In2AsBi [#115] by LDA => lowest ω_opt(Γ) (< 0 if imaginary) 25.49 cm^-1
rock-salt CrN [#225] by r2SCAN (remark: not the ground state) => D(E) averaged from about 0.2 eV below to about 0.2 eV above E_F 0.372 states/eV per atom, mean carrier speed at the Fermi energy 2.590 10⁵ m/s, near-E_F spin polarization 74.72 %, maximum atom-resolved spin moment 2.860 μ_B; vs observed: ordered moment 2.4 μB (for Cr, in the orthorhombic phase below the Néel point, by neutron diffraction)
NaMg4LaSb4 [P2/m], on the lattice of NaMg4LaBi4 by LDA => electron band mass 0.33 m_e
PtSi [#129] by RPBE (remark: doubtful: it includes the strain energy of another functional's geometry) => formation energy from the elements -0.53 eV atom⁻¹; vs observed: PtSi (Pnma): formation enthalpy -120 kJ/mol (298.15 K)